Relaxed structures from a DFT study of Ca on Ge's site in GeO2 (P3121)

They can include metastable forms and reference structures, such as a clean host or a free molecule. Learned potentials proposed many of the starting structures, and made any amorphous part.

A periodic cell (1 Ca, 23 Ge and 48 O atoms, charge -2), relaxed in DD-RSH-CAM:
72
Lattice="-4.9875 -8.6387 0 -9.9751 0 0 0 0 -11.3487" pbc="T T T"
Ge -11.013 -2.174 -11.229
O -6.653 -0.206 -11.192
O -4.306 -4.461 -10.95
O -1.578 -0.619 -10.756
O -9.269 -4.901 -10.727
O -8.518 -7.424 -10.07
O -4.235 -7.022 -10.071
O -6.21 -2.747 -10.091
O -11.275 -3.317 -9.974
Ge -5.263 -4.075 -9.573
Ge -7.489 -8.637 -9.459
Ca -7.961 -0.006 -9.468
Ge -10.248 -4.558 -9.347
O -6.291 -5.316 -8.947
O -11.202 -5.879 -8.831
O -9.224 -1.615 -8.837
O -3.523 -1.218 -8.849
O -6.571 -8.013 -8.162
O -4.285 -3.736 -8.191
O -9.29 -4.179 -7.969
O -11.647 -8.425 -7.745
Ge -6.029 -6.457 -7.69
Ge -8.775 -2.569 -7.56
Ge -3.632 -2.301 -7.538
Ge -11.058 -6.912 -7.422
O -4.426 -6.68 -7.122
O -7.105 -2.67 -7.074
O -9.389 -6.943 -6.968
O -2.097 -2.67 -6.873
O -6.918 -5.967 -6.279
O -4.607 -1.659 -6.284
O -11.893 -6.091 -6.115
O -9.483 -2.066 -6.051
Ge -6.239 -1.913 -5.809
Ge -8.5 -6.262 -5.689
Ge -13.543 -6.244 -5.699
Ge -11.107 -2.112 -5.566
O -4.143 -4.728 -5.135
O -6.855 -0.492 -5.09
O -1.621 -0.537 -5.099
O -9.205 -4.838 -5.05
O -13.816 -7.385 -4.428
O -8.537 -7.354 -4.354
O -6.195 -2.989 -4.447
O -11.239 -3.157 -4.211
Ge -5.186 -4.227 -3.863
Ge -7.838 0 -3.787
Ge -2.585 0 -3.788
Ge -10.177 -4.412 -3.701
O -6.245 -5.484 -3.354
O -3.547 -1.287 -3.223
O -11.186 -5.647 -3.11
O -8.829 -1.248 -3.139
O -11.829 -8.152 -2.493
O -6.612 -8.103 -2.473
O -4.209 -3.803 -2.517
O -9.128 -3.908 -2.436
Ge -6.118 -6.532 -2
Ge -8.552 -2.392 -1.872
Ge -3.505 -2.376 -1.886
Ge -11.227 -6.734 -1.755
O -4.495 -6.585 -1.511
O -6.902 -2.549 -1.457
O -9.592 -6.98 -1.287
O -1.922 -2.666 -1.294
O -7.082 -5.974 -0.693
O -4.394 -1.694 -0.606
O -12.094 -5.979 -0.489
O -9.407 -1.955 -0.445
Ge -6.063 -1.722 -0.157
Ge -8.62 -6.339 -0.03
Ge -3.789 -6.072 -0.003

A periodic cell (1 Ca, 23 Ge and 48 O atoms, charge +2), relaxed in DD-RSH-CAM with forces of up to 0.14 eV/Å left:
72
Lattice="-4.9875 -8.6387 0 -9.9751 0 0 0 0 -11.3487" pbc="T T T"
Ge -8.611 -6.209 -11.275
O -4.646 -4.53 -10.958
O -1.333 -0.526 -10.628
O -8.901 -4.706 -10.543
O -11.187 -3.234 -10.256
O -8.647 -7.492 -10.116
O -13.578 -6.85 -9.975
O -12.369 -7.591 -9.868
O -6.131 -2.876 -9.93
Ge -2.628 -0.07 -9.555
Ge -9.953 -4.071 -9.311
Ge -5.293 -4.223 -9.248
O -11.153 -5.349 -8.978
O -3.559 -1.372 -8.979
O -9.152 -2.37 -8.864
Ca -9.354 -0.177 -8.88
O -6.207 -5.578 -8.835
O -12.173 -7.789 -8.528
O -6.577 -8.173 -8.248
O -4.112 -3.895 -8.091
Ge -11.186 -6.459 -7.721
O -9.153 -4.467 -7.701
Ge -3.511 -2.356 -7.57
Ge -6.235 -6.655 -7.485
Ge -8.607 -2.899 -7.281
O -9.719 -7.057 -7.046
O -4.626 -7.031 -6.984
O -1.916 -2.57 -7.002
O -6.938 -2.686 -6.947
O -12.089 -6.097 -6.314
O -4.465 -1.703 -6.311
O -7.187 -6.101 -6.222
O -9.425 -1.811 -6.199
Ge -8.841 -6.293 -5.767
Ge -13.636 -6.39 -5.671
Ge -6.031 -1.955 -5.658
Ge -11.052 -1.933 -5.634
O -4.29 -4.879 -5.178
O -1.687 -0.386 -5.209
O -9.279 -4.752 -5.144
O -6.646 -0.445 -5.13
O -8.807 -7.362 -4.411
O -13.674 -7.468 -4.341
O -11.182 -2.961 -4.27
O -6.05 -2.978 -4.285
Ge -7.714 -8.569 -3.906
Ge -10.194 -4.276 -3.771
Ge -5.133 -4.328 -3.792
Ge -7.59 -0.021 -3.75
O -3.658 -1.283 -3.386
O -11.22 -5.563 -3.31
O -6.199 -5.526 -3.211
O -8.434 -1.403 -3.19
O -6.796 -8.128 -2.517
O -4.076 -3.885 -2.479
O -11.735 -8.079 -2.364
O -9.206 -3.909 -2.416
Ge -3.4 -2.337 -2.078
Ge -6.192 -6.651 -1.926
Ge -11.147 -6.535 -1.905
Ge -8.428 -2.485 -1.868
O -1.793 -2.381 -1.523
O -6.836 -2.984 -1.381
O -4.585 -6.854 -1.311
O -9.595 -6.719 -1.231
O -12.104 -5.723 -0.702
O -4.348 -1.906 -0.673
O -7.015 -6.065 -0.548
O -9.26 -1.799 -0.524
Ge -3.708 -5.949 -0.177
Ge -5.623 -2.921 -0.22
Ge -10.911 -2.039 -0.076

A periodic cell (24 Ge and 48 O atoms), relaxed in HSE06 with forces of up to 0.22 eV/Å left:
72
Lattice="-4.9875 -8.6387 0 -9.9751 0 0 0 0 -11.3487" pbc="T T T"
O -9.223 -4.759 -10.823
O -4.235 -4.766 -10.828
O -6.736 -0.448 -10.837
O -1.735 -0.447 -10.818
O -13.744 -7.378 -9.988
O -8.765 -7.378 -10.001
O -11.271 -3.068 -9.996
O -6.265 -3.053 -9.984
Ge -10.238 -4.358 -9.464
Ge -5.24 -4.355 -9.466
Ge -7.732 -0.041 -9.467
Ge -2.75 -0.031 -9.465
O -11.25 -5.674 -8.959
O -6.256 -5.667 -8.956
O -3.773 -1.339 -8.958
O -8.743 -1.353 -8.948
O -11.738 -8.266 -8.088
O -6.77 -8.25 -8.079
O -9.27 -3.933 -8.082
O -4.264 -3.934 -8.086
Ge -11.125 -6.724 -7.574
Ge -6.14 -6.715 -7.57
Ge -8.638 -2.409 -7.568
Ge -3.652 -2.391 -7.575
O -9.487 -6.952 -7.048
O -4.505 -6.962 -7.04
O -7.015 -2.677 -7.023
O -2.017 -2.622 -7.045
O -11.984 -6.064 -6.209
O -6.999 -6.045 -6.21
O -9.493 -1.72 -6.219
O -4.518 -1.722 -6.221
Ge -8.636 -6.288 -5.681
Ge -3.647 -6.291 -5.68
Ge -6.147 -1.976 -5.683
Ge -1.152 -1.96 -5.686
O -4.268 -4.75 -5.175
O -9.25 -4.748 -5.169
O -6.785 -0.44 -5.185
O -1.763 -0.422 -5.161
O -8.767 -7.352 -4.307
O -13.744 -7.335 -4.291
O -11.252 -3.022 -4.31
O -6.248 -3.011 -4.286
Ge -10.232 -4.328 -3.793
Ge -5.239 -4.333 -3.789
Ge -7.738 -0.011 -3.789
Ge -2.752 -0.012 -3.786
O -11.259 -5.623 -3.264
O -6.27 -5.626 -3.263
O -3.766 -1.321 -3.267
O -8.765 -1.302 -3.249
O -11.699 -8.242 -2.442
O -6.745 -8.233 -2.418
O -9.229 -3.916 -2.429
O -4.23 -3.932 -2.425
Ge -11.107 -6.701 -1.905
Ge -6.122 -6.699 -1.898
Ge -8.615 -2.384 -1.893
Ge -3.621 -2.392 -1.901
O -9.461 -6.921 -1.394
O -4.479 -6.936 -1.385
O -6.972 -2.625 -1.383
O -1.977 -2.612 -1.392
O -11.961 -6.073 -0.522
O -6.968 -6.066 -0.513
O -9.464 -1.756 -0.507
O -4.473 -1.765 -0.518
Ge -13.599 -6.306 -0.005
Ge -8.614 -6.295 -0.008
Ge -11.109 -1.985 -0.002
Ge -6.119 -1.987 -0.006

A periodic cell (24 Ge and 48 O atoms), relaxed in DD-RSH-CAM with forces of up to 0.15 eV/Å left:
72
Lattice="-4.9875 -8.6387 0 -9.9751 0 0 0 0 -11.3487" pbc="T T T"
O -9.208 -4.773 -10.793
O -4.27 -4.781 -10.829
O -6.761 -0.458 -10.832
O -1.732 -0.473 -10.802
O -8.691 -7.36 -10.03
O -13.679 -7.336 -9.999
O -11.219 -3.063 -10.032
O -6.203 -3.011 -10.009
Ge -12.696 -8.636 -9.474
Ge -7.691 -8.631 -9.468
Ge -10.201 -4.322 -9.465
Ge -5.214 -4.302 -9.474
O -11.184 -5.616 -8.925
O -6.216 -5.573 -8.906
O -8.714 -1.268 -8.922
O -3.706 -1.262 -8.909
O -11.706 -8.191 -8.14
O -6.712 -8.163 -8.137
O -4.216 -3.854 -8.149
O -9.252 -3.844 -8.119
Ge -11.101 -6.686 -7.584
Ge -6.125 -6.656 -7.574
Ge -8.633 -2.339 -7.579
Ge -3.626 -2.349 -7.581
O -9.498 -6.92 -7.031
O -4.516 -6.875 -7.023
O -7.027 -2.576 -7.03
O -2.023 -2.577 -7.02
O -11.985 -6.079 -6.241
O -7.017 -6.057 -6.234
O -4.526 -1.758 -6.243
O -9.512 -1.715 -6.239
Ge -13.591 -6.285 -5.684
Ge -8.624 -6.292 -5.69
Ge -6.131 -1.984 -5.69
Ge -1.14 -1.957 -5.683
O -9.246 -4.788 -5.152
O -4.194 -4.774 -5.121
O -6.722 -0.479 -5.123
O -1.76 -0.455 -5.138
O -13.684 -7.372 -4.355
O -6.221 -3.076 -4.366
O -8.71 -7.351 -4.339
O -11.184 -3.025 -4.339
Ge -7.717 -8.637 -3.795
Ge -10.197 -4.318 -3.801
Ge -5.2 -4.33 -3.8
Ge -7.698 -0.006 -3.791
O -6.176 -5.632 -3.263
O -3.73 -1.28 -3.255
O -11.207 -5.586 -3.247
O -8.699 -1.277 -3.231
O -11.715 -8.167 -2.457
O -9.209 -3.867 -2.469
O -6.753 -8.186 -2.446
O -4.263 -3.848 -2.443
Ge -11.123 -6.656 -1.905
Ge -6.128 -6.684 -1.906
Ge -8.617 -2.363 -1.901
Ge -3.645 -2.343 -1.906
O -2.039 -2.574 -1.358
O -9.523 -6.882 -1.342
O -4.533 -6.937 -1.329
O -7.011 -2.59 -1.349
O -12.023 -6.04 -0.577
O -7.019 -6.044 -0.584
O -9.51 -1.768 -0.559
O -4.526 -1.72 -0.567
Ge -8.617 -6.278 -0.014
Ge -3.645 -6.286 -0.01
Ge -6.13 -1.96 -0.015
Ge -1.144 -1.982 -0.018

A periodic cell (1 Ca, 23 Ge and 48 O atoms, charge +4, net moment 2 μB), relaxed in HSE06:
72
Lattice="-4.9875 -8.6387 0 -9.9751 0 0 0 0 -11.3487" pbc="T T T"
Ge -8.562 -6.165 -11.328
Ge -1.166 -1.912 -11.292
O -7.139 -0.685 -10.866
O -9.304 -4.686 -10.823
O -4.002 -4.602 -10.758
O -1.824 -0.37 -10.835
Ca -11.193 -7.375 -10.441
O -8.816 -7.298 -9.985
O -6.33 -3.185 -9.986
O -11.097 -2.841 -9.808
Ge -5.183 -4.373 -9.473
Ge -7.766 -8.622 -9.43
Ge -10.158 -4.218 -9.378
O -8.241 -1.234 -9.387
O -9.078 -0.449 -9.182
O -6.059 -5.817 -9.088
O -3.874 -1.247 -8.961
O -11.164 -5.596 -8.902
O -11.631 -8.104 -8.123
O -9.03 -4.059 -8.072
O -4.306 -3.901 -8.059
O -6.787 -8.234 -8.046
Ge -6.043 -6.728 -7.605
Ge -3.702 -2.34 -7.603
Ge -11.097 -6.546 -7.402
O -2.047 -2.569 -7.119
O -9.471 -6.906 -6.956
O -4.417 -6.937 -7.031
Ge -8.63 -3.248 -6.62
O -6.958 -2.914 -6.626
O -6.913 -5.971 -6.275
O -9.542 -1.866 -6.167
O -4.486 -1.647 -6.209
O -12.007 -5.858 -6.139
Ge -8.482 -6.318 -5.668
Ge -1.262 -1.91 -5.733
Ge -3.659 -6.246 -5.624
Ge -6.03 -1.933 -5.505
O -9.087 -4.581 -5.32
O -6.75 -0.396 -5.158
O -1.779 -0.356 -5.178
O -4.241 -4.703 -5.059
O -11.369 -3.025 -4.379
O -13.734 -7.303 -4.249
O -8.663 -7.232 -4.211
O -6.026 -2.837 -3.997
Ge -10.249 -4.226 -3.903
Ge -7.746 -0.009 -3.782
Ge -2.73 -0.01 -3.77
Ge -5.261 -4.346 -3.724
O -11.039 -5.733 -3.599
O -6.354 -5.601 -3.287
O -8.727 -1.357 -3.307
O -3.741 -1.338 -3.257
O -9.338 -3.933 -2.481
O -6.758 -8.273 -2.365
O -11.716 -8.197 -2.423
O -4.189 -4.006 -2.204
Ge -11.032 -6.637 -2.134
Ge -6.192 -6.705 -1.937
Ge -8.69 -2.407 -1.923
Ge -3.688 -2.242 -1.789
O -4.527 -6.722 -1.437
O -7.104 -2.86 -1.38
O -2.146 -2.693 -1.168
O -9.659 -6.975 -1.112
O -12.012 -5.824 -0.876
Ge -3.698 -5.3 -0.933
O -6.981 -5.964 -0.572
O -9.56 -1.708 -0.596
O -4.723 -1.644 -0.549
Ge -6.309 -2.16 -0.019

A periodic cell (1 Ca, 23 Ge and 48 O atoms, charge +3, net moment 1 μB), relaxed in HSE06 with forces of up to 0.18 eV/Å left:
72
Lattice="-4.9875 -8.6387 0 -9.9751 0 0 0 0 -11.3487" pbc="T T T"
Ge -8.585 -6.154 -11.328
Ge -1.168 -1.921 -11.277
O -7.21 -0.697 -10.985
O -9.298 -4.669 -10.818
O -4.01 -4.573 -10.759
O -1.808 -0.365 -10.835
Ca -11.25 -7.455 -10.276
O -8.818 -7.304 -10.005
O -6.319 -3.159 -9.982
O -11.107 -2.858 -9.809
Ge -5.186 -4.358 -9.466
Ge -7.764 -8.607 -9.439
Ge -10.167 -4.239 -9.353
O -8.187 -1.203 -9.37
O -9.152 -0.569 -9.23
O -6.061 -5.798 -9.072
O -3.826 -1.279 -9.001
O -11.156 -5.569 -8.859
O -11.658 -8.114 -8.267
O -8.964 -3.957 -8.127
O -6.802 -8.213 -8.045
O -4.314 -3.887 -8.048
Ge -6.061 -6.709 -7.584
Ge -3.692 -2.328 -7.614
Ge -11.149 -6.745 -7.455
O -2.041 -2.552 -7.113
O -4.457 -6.953 -6.997
O -9.466 -6.891 -6.97
Ge -8.632 -3.222 -6.628
O -6.956 -2.904 -6.603
O -6.932 -5.941 -6.262
O -4.465 -1.643 -6.208
O -11.967 -5.949 -6.143
O -9.543 -1.848 -6.144
Ge -8.519 -6.302 -5.69
Ge -1.265 -1.896 -5.723
Ge -13.59 -6.277 -5.636
Ge -6.013 -1.916 -5.509
O -9.11 -4.561 -5.323
O -1.778 -0.341 -5.166
O -4.202 -4.729 -5.06
O -6.72 -0.387 -5.125
O -11.385 -3.013 -4.373
O -13.74 -7.322 -4.244
O -8.661 -7.199 -4.207
O -5.982 -2.84 -4.009
Ge -10.277 -4.235 -3.917
Ge -7.719 -8.611 -3.763
Ge -7.737 -0.007 -3.764
Ge -5.226 -4.356 -3.738
O -11.093 -5.718 -3.569
O -6.335 -5.583 -3.268
O -8.704 -1.369 -3.296
O -3.734 -1.307 -3.248
O -9.36 -3.94 -2.496
O -11.718 -8.191 -2.402
O -6.741 -8.247 -2.368
O -4.164 -4.006 -2.214
Ge -11.03 -6.633 -2.105
Ge -6.19 -6.68 -1.913
Ge -8.693 -2.432 -1.921
Ge -3.692 -2.243 -1.798
O -4.524 -6.712 -1.408
O -7.114 -2.918 -1.382
O -9.594 -6.951 -1.189
O -2.151 -2.683 -1.166
Ge -3.677 -5.298 -0.913
O -11.996 -5.817 -0.843
O -9.575 -1.723 -0.612
O -4.741 -1.652 -0.571
O -6.984 -5.96 -0.546
Ge -6.328 -2.164 -0.037

A periodic cell (1 Ca, 23 Ge and 48 O atoms, charge +2), relaxed in HSE06 with forces of up to 0.42 eV/Å left:
72
Lattice="-4.9875 -8.6387 0 -9.9751 0 0 0 0 -11.3487" pbc="T T T"
Ge -11.108 -2.182 -11.246
O -6.97 -0.562 -11.192
O -8.311 -0.21 -10.819
O -9.211 -4.851 -10.74
O -4.093 -4.83 -10.717
O -1.468 -0.589 -10.622
O -13.165 -7.584 -10.223
O -8.555 -7.461 -10.092
O -6.354 -3.162 -10.066
O -11.348 -3.291 -9.923
Ca -10.67 -8.296 -9.613
Ge -5.256 -4.397 -9.497
Ge -10.272 -4.551 -9.39
Ge -2.526 -0.051 -9.38
O -6.185 -5.769 -8.997
O -11.115 -5.987 -8.878
O -3.833 -1.148 -8.922
O -9.233 -4.025 -8.102
O -4.41 -3.823 -8.094
O -6.704 -8.227 -7.927
O -11.643 -8.407 -7.725
Ge -3.805 -2.297 -7.574
Ge -6.048 -6.668 -7.512
Ge -11.22 -6.849 -7.26
O -2.154 -2.478 -7.082
O -4.426 -6.828 -6.966
O -9.486 -6.904 -6.897
O -7.158 -2.754 -6.813
Ge -8.803 -3.195 -6.689
O -6.948 -5.89 -6.226
O -4.638 -1.614 -6.22
O -12.001 -5.829 -6.098
O -9.67 -1.841 -6.082
Ge -1.389 -1.869 -5.654
Ge -8.531 -6.25 -5.65
Ge -3.663 -6.136 -5.56
Ge -6.25 -1.823 -5.629
O -9.197 -4.537 -5.353
O -4.29 -4.582 -5.12
O -6.893 -0.323 -5.076
O -1.88 -0.317 -5.092
O -11.517 -3.06 -4.369
O -13.814 -7.207 -4.196
O -8.663 -7.095 -4.154
O -6.308 -2.859 -4.215
Ge -10.384 -4.276 -3.94
Ge -5.289 -4.176 -3.752
Ge -12.827 -8.544 -3.683
Ge -7.754 -8.507 -3.651
O -11.136 -5.753 -3.487
O -6.244 -5.551 -3.278
O -3.831 -1.139 -3.151
O -8.902 -1.183 -3.144
O -9.342 -3.943 -2.621
O -11.731 -8.173 -2.385
O -4.309 -3.804 -2.357
O -6.694 -8.15 -2.331
Ge -10.993 -6.656 -1.995
Ge -8.737 -2.456 -1.984
Ge -6.025 -6.602 -1.918
Ge -3.715 -2.265 -1.828
O -7.097 -2.875 -1.561
O -9.402 -6.965 -1.352
O -4.394 -6.895 -1.405
O -2.09 -2.529 -1.303
O -11.839 -5.862 -0.685
O -6.857 -5.944 -0.524
O -4.704 -1.712 -0.478
O -9.473 -2.164 -0.449
Ge -6.337 -2.235 -0.171
Ge -13.43 -6.257 -0.105
Ge -8.478 -6.266 -0.04

A periodic cell (1 Ca, 23 Ge and 48 O atoms), relaxed in HSE06 with forces of up to 0.32 eV/Å left:
72
Lattice="-4.9875 -8.6387 0 -9.9751 0 0 0 0 -11.3487" pbc="T T T"
Ge -3.634 -5.93 -11.325
Ge -1.268 -2.17 -11.335
O -4.396 -4.368 -11.033
Ge -6.049 -1.652 -10.974
O -9.036 -4.637 -10.758
O -1.627 -0.556 -10.736
O -6.605 -0.051 -10.221
O -8.672 -7.353 -10.054
O -11.355 -3.266 -10.005
Ca -9.262 -0.091 -10.026
O -13.776 -6.662 -9.812
O -6.122 -2.789 -9.696
Ge -5.165 -4.233 -9.467
Ge -2.715 -0.009 -9.47
Ge -10.127 -4.372 -9.409
O -11.045 -5.85 -9.253
O -8.945 -1.904 -9.028
O -6.316 -5.427 -8.933
O -3.69 -1.295 -8.875
O -11.484 -8.635 -8.75
O -6.509 -8.146 -8.31
O -4.078 -3.961 -8.125
Ge -11.058 -7.004 -7.984
O -9.379 -4.212 -7.846
Ge -6.159 -6.57 -7.63
Ge -8.669 -2.611 -7.53
Ge -3.568 -2.415 -7.528
O -9.508 -7.188 -7.157
O -4.599 -6.945 -7.009
O -7.016 -2.782 -6.988
O -1.941 -2.6 -6.971
O -11.963 -6.444 -6.584
O -7.124 -6.069 -6.291
O -9.407 -1.774 -6.157
O -4.507 -1.807 -6.204
Ge -13.508 -6.353 -5.794
Ge -8.763 -6.36 -5.797
Ge -6.141 -2.081 -5.676
Ge -11.042 -1.928 -5.617
O -9.268 -4.796 -5.207
O -3.999 -4.778 -5.163
O -6.672 -0.524 -5.117
O -1.766 -0.412 -5.136
O -8.802 -7.358 -4.359
O -13.593 -7.34 -4.359
O -6.214 -3.169 -4.323
O -11.106 -2.934 -4.197
Ge -12.61 -8.634 -3.763
Ge -7.765 -8.625 -3.78
Ge -5.099 -4.407 -3.845
Ge -10.082 -4.268 -3.767
O -6.047 -5.778 -3.364
O -11.159 -5.541 -3.302
O -3.831 -1.262 -3.231
O -8.669 -1.248 -3.163
O -6.779 -8.225 -2.389
O -11.694 -8.122 -2.369
O -9.022 -3.86 -2.412
O -4.354 -3.849 -2.373
Ge -6.044 -6.724 -1.905
Ge -11.126 -6.55 -1.893
Ge -8.558 -2.297 -1.784
Ge -3.796 -2.296 -1.831
O -2.153 -2.649 -1.368
O -9.507 -6.814 -1.328
O -4.467 -6.957 -1.197
O -7.015 -2.163 -0.999
O -12.016 -5.741 -0.653
O -6.944 -5.99 -0.603
O -9.63 -1.74 -0.518
O -4.503 -1.482 -0.44
Ge -8.56 -6.193 -0.015

A periodic cell (1 Ca, 23 Ge and 48 O atoms, charge -1, net moment 1 μB), relaxed in HSE06 with forces of up to 0.27 eV/Å left:
72
Lattice="-4.9875 -8.6387 0 -9.9751 0 0 0 0 -11.3487" pbc="T T T"
Ge -8.591 -6.273 -11.338
O -4.341 -4.179 -11.288
Ge -11.081 -2.099 -11.265
Ge -6.072 -1.999 -11.283
O -9.177 -4.755 -10.758
O -1.615 -0.513 -10.76
O -6.819 -0.424 -10.817
O -8.671 -7.392 -10.014
O -4.201 -6.247 -9.987
O -11.325 -3.261 -9.995
O -6.096 -2.997 -9.887
Ge -5.059 -4.473 -9.624
Ge -10.22 -4.468 -9.369
Ge -2.643 -0.013 -9.449
Ca -13.502 -8.267 -9.189
O -11.146 -5.879 -8.975
O -9.094 -1.657 -8.965
O -3.68 -1.277 -8.912
O -6.39 -5.357 -8.818
O -4.03 -3.995 -8.271
O -6.55 -8.123 -8.189
O -11.755 -8.376 -7.928
O -9.323 -4.157 -7.913
Ge -6.127 -6.538 -7.588
Ge -8.707 -2.535 -7.59
Ge -3.603 -2.452 -7.629
Ge -11.035 -6.904 -7.543
O -4.449 -6.879 -7.153
O -9.37 -7.021 -6.997
O -7.053 -2.725 -7.041
O -1.976 -2.623 -7.035
O -4.515 -1.847 -6.275
O -11.877 -6.049 -6.222
O -6.917 -6.082 -6.115
O -9.438 -1.848 -6.121
Ge -13.517 -6.307 -5.751
Ge -6.168 -1.986 -5.764
Ge -11.093 -1.997 -5.662
Ge -8.577 -6.296 -5.643
O -4.228 -4.795 -5.233
O -1.733 -0.447 -5.165
O -9.177 -4.758 -5.113
O -6.654 -0.451 -5.097
O -13.721 -7.405 -4.403
O -11.255 -3.055 -4.279
O -6.237 -3.026 -4.35
O -8.696 -7.338 -4.247
Ge -5.205 -4.322 -3.872
Ge -10.205 -4.34 -3.781
Ge -7.71 -0.034 -3.786
Ge -2.694 -0.026 -3.778
O -11.218 -5.665 -3.293
O -6.262 -5.586 -3.306
O -3.695 -1.331 -3.266
O -8.725 -1.327 -3.225
O -4.166 -3.902 -2.538
O -11.79 -8.203 -2.363
O -6.662 -8.225 -2.43
O -9.226 -3.936 -2.394
Ge -11.118 -6.676 -1.882
Ge -6.109 -6.657 -1.948
Ge -8.595 -2.407 -1.861
Ge -3.638 -2.378 -1.864
O -4.444 -6.783 -1.456
O -9.49 -6.914 -1.34
O -6.966 -2.627 -1.308
O -2.012 -2.642 -1.311
O -6.961 -6.047 -0.556
O -11.976 -5.932 -0.558
O -4.538 -1.535 -0.636
O -9.479 -1.78 -0.51
Ge -3.698 -5.772 -0.239

A periodic cell (1 Ca, 23 Ge and 48 O atoms, charge -1, net moment 1 μB), relaxed in HSE06 with forces of up to 0.27 eV/Å left:
72
Lattice="-4.9875 -8.6387 0 -9.9751 0 0 0 0 -11.3487" pbc="T T T"
Ge -8.59 -6.19 -11.286
Ge -3.721 -6.106 -11.326
Ge -11.113 -2.098 -11.327
O -4.336 -4.485 -11
O -6.759 -0.257 -10.975
O -9.016 -4.644 -10.651
O -1.566 -0.514 -10.727
O -11.378 -3.28 -10.097
O -8.671 -7.36 -9.999
O -4.109 -6.988 -9.949
O -6.16 -2.765 -9.942
Ca -8.515 -0.38 -9.714
Ge -7.632 -8.626 -9.466
Ge -5.23 -4.173 -9.543
Ge -10.054 -4.176 -9.304
O -11.092 -5.644 -9.033
O -6.337 -5.379 -8.918
O -9.195 -2.407 -8.926
O -3.681 -1.251 -8.902
O -6.606 -8.126 -8.154
O -4.188 -3.883 -8.154
O -11.806 -8.214 -8.105
Ge -11.063 -6.638 -7.637
Ge -6.095 -6.541 -7.648
O -9.323 -4.448 -7.638
Ge -3.601 -2.365 -7.575
Ge -8.678 -2.855 -7.319
O -4.493 -6.861 -7.058
O -6.979 -2.706 -7.007
O -1.972 -2.592 -7.007
O -9.53 -7.096 -6.934
O -11.955 -6.013 -6.259
O -7.002 -5.999 -6.254
O -4.501 -1.725 -6.224
O -9.433 -1.854 -6.099
Ge -8.628 -6.259 -5.702
Ge -3.608 -6.233 -5.706
Ge -6.128 -1.962 -5.68
Ge -11.098 -1.98 -5.613
O -4.238 -4.704 -5.173
O -6.796 -0.433 -5.2
O -1.677 -0.411 -5.135
O -9.152 -4.733 -5.035
O -13.711 -7.312 -4.34
O -8.685 -7.307 -4.301
O -11.252 -3.054 -4.259
O -6.231 -2.977 -4.272
Ge -12.693 -8.604 -3.779
Ge -7.683 -8.611 -3.786
Ge -5.216 -4.3 -3.784
Ge -10.189 -4.316 -3.697
O -6.266 -5.586 -3.288
O -3.71 -1.3 -3.319
O -11.222 -5.61 -3.218
O -8.73 -1.233 -3.166
O -11.64 -8.186 -2.465
O -6.72 -8.193 -2.399
O -4.192 -3.88 -2.45
O -9.215 -3.842 -2.335
Ge -6.106 -6.643 -1.904
Ge -3.591 -2.342 -1.923
Ge -11.154 -6.651 -1.804
Ge -8.531 -2.329 -1.815
O -1.93 -2.554 -1.45
O -4.451 -6.794 -1.446
O -9.501 -6.794 -1.291
O -6.89 -2.581 -1.343
O -4.383 -1.618 -0.567
O -6.963 -6.019 -0.529
O -12.043 -5.916 -0.526
O -9.435 -1.757 -0.413
Ge -6.047 -1.732 -0.019

A periodic cell (1 Ca, 23 Ge and 48 O atoms, charge +4, net moment 2 μB), relaxed in DD-RSH-CAM:
72
Lattice="-4.9875 -8.6387 0 -9.9751 0 0 0 0 -11.3487" pbc="T T T"
Ge -8.583 -6.196 -11.324
Ge -1.136 -1.935 -11.264
O -7.029 -0.644 -11.067
O -9.292 -4.745 -10.768
O -4.05 -4.626 -10.787
O -1.838 -0.434 -10.817
Ca -11.228 -7.296 -10.411
O -8.815 -7.339 -10.024
O -6.263 -3.125 -10.044
O -11.058 -2.892 -9.827
Ge -5.173 -4.329 -9.492
Ge -7.761 -8.62 -9.448
Ge -10.113 -4.22 -9.35
O -6.068 -5.718 -9.058
O -8.355 -1.297 -9.129
O -9.264 -0.579 -9.017
O -11.12 -5.569 -8.861
O -3.839 -1.221 -8.937
O -6.812 -8.148 -8.102
O -11.664 -8.042 -8.15
O -4.293 -3.839 -8.116
O -9.027 -4.06 -8.037
Ge -6.077 -6.676 -7.63
Ge -3.705 -2.313 -7.608
Ge -11.123 -6.523 -7.394
O -2.078 -2.526 -7.104
O -4.49 -6.88 -7.015
O -9.546 -6.901 -6.893
Ge -8.62 -3.282 -6.591
O -6.971 -2.964 -6.516
O -6.982 -5.975 -6.326
O -12.068 -5.878 -6.163
O -4.529 -1.669 -6.242
O -9.555 -1.948 -6.132
Ge -8.506 -6.324 -5.675
Ge -1.258 -1.95 -5.729
Ge -3.692 -6.256 -5.633
Ge -6.023 -1.951 -5.481
O -9.092 -4.61 -5.314
O -1.743 -0.414 -5.163
O -6.758 -0.45 -5.128
O -4.267 -4.752 -5.031
O -11.361 -3.091 -4.427
O -13.703 -7.327 -4.295
O -8.601 -7.259 -4.251
O -5.911 -2.808 -3.978
Ge -10.229 -4.238 -3.918
Ge -7.738 -0.006 -3.789
Ge -2.677 -0.007 -3.792
Ge -5.224 -4.33 -3.701
O -10.971 -5.735 -3.573
O -8.704 -1.315 -3.255
O -3.625 -1.343 -3.251
O -6.339 -5.523 -3.237
O -11.726 -8.156 -2.457
O -9.344 -3.873 -2.523
O -6.728 -8.209 -2.42
O -4.128 -4.005 -2.223
Ge -11.051 -6.627 -2.128
Ge -6.206 -6.665 -1.949
Ge -8.699 -2.391 -1.923
Ge -3.609 -2.267 -1.826
O -4.562 -6.658 -1.46
O -7.131 -2.858 -1.395
O -9.721 -6.937 -1.079
O -2.116 -2.691 -1.134
Ge -3.707 -5.284 -0.951
O -12.052 -5.83 -0.909
O -7.034 -6.013 -0.595
O -9.559 -1.747 -0.591
O -4.697 -1.709 -0.647
Ge -6.251 -2.193 -0.107
